DFT results

Au1 In4 (Ccce, no. 68), (010) plane strained biaxially by +2%, remaining dimensions unchanged / GGA-PBEsol / calculated VBM–CBM gap: 0.00 eV
Mo1 N2 Nb1 (Pmm2, no. 25) / GGA-PBE / calculated VBM–CBM gap: 0.00 eV
Ga5AlN6 (P3m1), +2.4% biaxial strain in the (0001) plane / r²SCAN / calculated VBM–CBM gap: 2.35 eV
cubic strontium titanium oxide (Pm-3m, no. 221), (111) plane strained biaxially by +1.5%, remaining dimensions unchanged / GW (G0W0@PBE) / calculated VBM–CBM gap: 3.15 eV; vs experimental value: unstrained SrTiO3 (Pm-3m): band gap = 3.2 eV (298 K)
N3 Ta2 W1 (P3, no. 143) / PW91 / calculated VBM–CBM gap: 0.00 eV
Ca1 O6 Pb1 Zr2 (P4/mmm, no. 123) / GGA-PBEsol / calculated VBM–CBM gap: 2.87 eV
Ce1 La1 Se2 Ta2 (P4mm, no. 99) / LDA / calculated VBM–CBM gap: 0.00 eV
Cs2FeGaS4 (C2) / LDA / calculated VBM–CBM gap: 0.44 eV
W2Al (P42/mnm), +0.5% biaxial strain in the (110) plane / GGA-PBE / calculated VBM–CBM gap: 0.00 eV
manganese(II) titanate-I / r²SCAN (remark: not the ground state) / calculated VBM–CBM gap: 1.68 eV
SnGeO4 (Cmmm), at 2.5 GPa / HSE06@PBE / calculated VBM–CBM gap: 2.95 eV
rutile-type zirconium oxide, (100) plane strained biaxially by +2.4%, remaining dimensions unchanged / GGA-PBE / calculated VBM–CBM gap: 3.36 eV; vs experimental value: unstrained ZrO2 (P21/c): band gap = 5.5 eV
Cl3 K2 Na1 (P-3m1, no. 164), P3m1 ordering, 17% unlike pairs / WC / calculated VBM–CBM gap: 4.77 eV
2H-tungsten(IV) selenide, uniaxially strained by +1.6% along [1-100] / B3PW91 / calculated VBM–CBM gap: 1.77 eV; vs experimental value: unstrained WSe2 (2H, P63/mmc): band gap = 1.2 eV
K1 Nb1 O2 S1 (P4mm, no. 99), (001) plane strained biaxially by +1.5% / GW (G0W0@PBE) / calculated VBM–CBM gap: 2.84 eV
Pb3ZrTi2O9 (Pm) / r2SCANh / calculated VBM–CBM gap: 3.16 eV
C1 Ge3 Pb1 Si3 (Pmm2, no. 25), (100) plane strained biaxially by +2%, remaining dimensions unchanged / revTPSS / calculated VBM–CBM gap: 0.00 eV
CrCl6 (Im-3m), on the lattice of MoCl6 / rev-vdW-DF2 (remark: doubtful: so small a gap may close between the k-points) / calculated VBM–CBM gap: 0.07 eV
Al4P2BiSb (Pmm2), +2.4% uniaxial strain along [010] / rSCAN / calculated VBM–CBM gap: 0.48 eV
Pt1 S5 Se3 Sn3 (Pm, no. 6) / r²SCAN / calculated VBM–CBM gap: 0.64 eV
Ti2NbCu3 (P3m1), at 15 GPa / rSCAN / calculated VBM–CBM gap: 0.00 eV
ordered SnZr₀.₅Ti₀.₅O₃ (R3m, no. 160) / PBEsol+U / calculated VBM–CBM gap: 2.20 eV
L12 LuAl₃ (Pm-3m, no. 221), constrained to the LuGa₃ lattice / PBE+D3(BJ) / calculated VBM–CBM gap: 0.00 eV; vs experimental value: unstrained LuAl3 (Pm-3m): band gap = 0 eV (a metal, no gap)
Hf1 O6 Pb1 Ti2 (P4/mmm, no. 123) / LAK / calculated VBM–CBM gap: 0.00 eV